We ran HSE06@PBE on SiBr$_{4}$ (silicon tetrabromide) in P$\bar{4}$3m, #215 and found that its computed lowest direct band-gap energy E$_{dir}$ is 4.824 eV.

We ran HSE06@PBE on TlSe-type thallium indium disulfide and found that its computed lowest direct band-gap energy E$_{dir}$ is 1.420 eV. Experiment gives TlInS2 (monoclinic layered, C2/c) a smallest direct gap of 2.28 eV (300 K, optical measurements).

We ran GW (G0W0 from PBE) on 2H-tungsten ditelluride and found that its computed lowest direct band-gap energy E$_{dir}$ is 1.401 eV.

We ran DFT-PBEsol on the lead tin zirconium oxide Pb$_{2}$SnZrO$_{6}$ in P4/mmm, #123 (at 9 GPa) and found that its computed lowest direct band-gap energy E$_{dir}$ is 2.419 eV.

When C8 Ge1 Si7 in P3m1, #156 (+1.5% uniaxial strain along [0001]) is calculated with GLLB-SC, the computed lowest direct band-gap energy E$_{dir}$ is 4.524 eV.

We ran DFT-PBE on the aluminum tantalum niobium oxide Al$_{2}$TaNbO$_{8}$ in Cm, #8 (+3% uniaxial strain along [100]) and found that its computed lowest direct band-gap energy E$_{dir}$ is 3.033 eV.

We ran GLLB-SC on ZrBr$_{4}$ (zirconium tetrabromide) in P2/c, #13 (+3% biaxial strain in the (001) plane, other dimensions held) and found that its computed lowest direct band-gap energy E$_{dir}$ is 4.864 eV.

We ran DFT-r2SCAN on a nanosheet of C5 Si3 (-1.6% biaxial strain in its plane) and found that its computed lowest direct band-gap energy E$_{dir}$ is 1.130 eV.

When the magnesium cadmium zinc sulfide MgCdZnS$_{3}$ in P3m1, #156 (+2.4% biaxial strain in the (0001) plane, other dimensions held) is calculated with r2SCAN+D3(BJ), the computed lowest direct band-gap energy E$_{dir}$ is 2.003 eV.

When h-boron nitride in P6$_{3}$/mmc, #194 is calculated with DFT-r2SCAN, the computed lowest direct band-gap energy E$_{dir}$ is 4.180 eV. As measured, BN (hexagonal (h-BN), P63/mmc) has a smallest direct gap of 6.4 eV (film, 300 K, photocurrent spectroscopy).

We ran HSEsol on N2 O1 Ti2 in Cmc2$_{1}$, #36 and found that its computed lowest direct band-gap energy E$_{dir}$ is 3.196 eV.

When SrCaTi2O6 in I-42m (+1% uniaxial strain along [110]) is calculated with DFT-PBE, the computed lowest direct band-gap energy E$_{dir}$ is 2.127 eV.

We ran PBE0@PBE on Hf1 O7 Si1 Y2 in Cm, #8 (+0.5% uniaxial strain along [001]) and found that its computed lowest direct band-gap energy E$_{dir}$ is 7.352 eV.

We ran DFT-HSE06 on K$_{2}$Te$_{3}$ (potassium tritelluride) in Pnma, #62 (remark: doubtful: the k-points may have missed a band edge, or a crossing of bands) and found that its computed lowest direct band-gap energy E$_{dir}$ is 1.568 eV.

When CdMg2ZnTe4 in P-42m is calculated with DFT-r2SCAN, the computed lowest direct band-gap energy E$_{dir}$ is 2.130 eV.

When the indium gallium aluminum nitride In$_{3}$GaAl$_{2}$N$_{6}$ in Cm, #8 (-3% uniaxial strain along [100]) is calculated with HSE06@PBE, the computed lowest direct band-gap energy E$_{dir}$ is 1.737 eV.

When B3 Ga1 P4 in Cm, #8 is calculated with PBE0, the computed lowest direct band-gap energy E$_{dir}$ is 2.300 eV.

We ran HSEsol on monoclinic hafnium oxide in P2$_{1}$/c, #14 and found that its computed lowest direct band-gap energy E$_{dir}$ is 5.629 eV. Measurements on it find a smallest direct gap of 5.61 eV (monoclinic, powder, 300 K, diffuse reflectance).

We ran DFT-PBE on the tungsten molybdenum oxide WMoO$_{6}$ in P2$_{1}$/m, #11 (+3% biaxial strain in the (001) plane, other dimensions held) (remark: doubtful: the gap is so narrow that the bands may be crossed or inverted) and found that its computed lowest direct band-gap energy E$_{dir}$ is 0.137 eV.

We ran GW (G0W0 from PBE) on B4 magnesium sulfide (-0.8% biaxial strain in the (0001) plane) and found that its computed lowest direct band-gap energy E$_{dir}$ is 5.213 eV.

When θ-alumina is calculated with optB88-vdW, the computed lowest direct band-gap energy E$_{dir}$ is 4.989 eV. Measurements on Al2O3 (R-3c) find a band gap of 8.8 eV.

When the lead zirconium tin oxide Pb$_{3}$ZrSn$_{2}$O$_{9}$ in P4mm, #99 (on the lattice of Pb3ZrTi2O9) is calculated with DFT-HSE06, the computed lowest direct band-gap energy E$_{dir}$ is 3.993 eV.

We ran GLLB-SC on the cadmium zinc platinum fluoride CdZnPt$_{2}$F$_{12}$ in P$\bar{1}$, #2 (-4.5% biaxial strain in the (001) plane) and found that its computed lowest direct band-gap energy E$_{dir}$ is 3.620 eV.

When Mo2 S1 Se2 Te1 in P2$_{1}$/m, #11 is calculated with PW91, the computed lowest direct band-gap energy E$_{dir}$ is 1.234 eV.

We ran GFN1-xTB (tight binding) on Mo4S4Se3Te in P3m1 (+0.75% biaxial strain in the (0001) plane) (remark: doubtful: it relaxed to a cell whose proportions differ from the given one's by over 8%) and found that its computed lowest direct band-gap energy E$_{dir}$ is 0.300 eV.

When SiO$_{2}$ (silica) in C2/c, #15 is calculated with RPBE, the computed lowest direct band-gap energy E$_{dir}$ is 5.671 eV. Experiment gives SiO2 (P42/mnm) an optical gap of 8.75 eV (single crystal, 290 K, optical absorption threshold).

We ran DFT-HSE06 on ZrOS in F-43m (on the lattice of CeOS) and found that its computed lowest direct band-gap energy E$_{dir}$ is 2.337 eV.

We ran HSE06@PBE on defect chalcopyrite zinc thiogallate and found that its computed lowest direct band-gap energy E$_{dir}$ is 3.468 eV.

When HfSn3O8 in C2/m (+2.4% biaxial strain in the (001) plane) is calculated with HSE06@PBE, the computed lowest direct band-gap energy E$_{dir}$ is 3.469 eV.

When Al1 B7 N8 in Imm2, #44 is calculated with PBE+D3(BJ), the computed lowest direct band-gap energy E$_{dir}$ is 2.668 eV.

We ran HSE06@PBE on K2BiCPO7 in P21/m and found that its computed lowest direct band-gap energy E$_{dir}$ is 5.360 eV.

When NaPbI3 in Pm-3m is calculated with DFT-PBEsol, the computed lowest direct band-gap energy E$_{dir}$ is 1.301 eV.